Computed values

ZnGaPS (R3m) | LDA (VWN) | theoretical band-gap energy 1.7 eV
rhombohedral Bi2Te3 | PBEsol | theoretical band-gap energy 0.0 eV [expt.: band gap 0.15 eV (rhombohedral tetradymite, spectroscopy)]
c-BN, -1.6% equibiaxial strain in (001) | GW (G0W0@PBE) | theoretical band-gap energy 5.9 eV [expt.: unstrained BN (zincblende, F-43m): band gap 6.4 eV (300 K)]
Zn3S2Te (P3m1), +2% biaxial strain in the (0001) plane, other dimensions held | HSEsol | theoretical band-gap energy 1.3 eV
ZnHgSSe (P3m1), 0.5 GPa | r2SCAN | theoretical band-gap energy 0.7 eV
Sn2Si3C4Ge (R3m), -0.5% biaxial strain in the (0001) plane | LDA | theoretical band-gap energy 0.0 eV
InGaAlP3 (Imm2), +1% equibiaxial strain in (001) | r2SCAN | theoretical band-gap energy 1.8 eV
Sr2ZrSnO6 (I4/m) | HSE06@PBE | theoretical band-gap energy 6.1 eV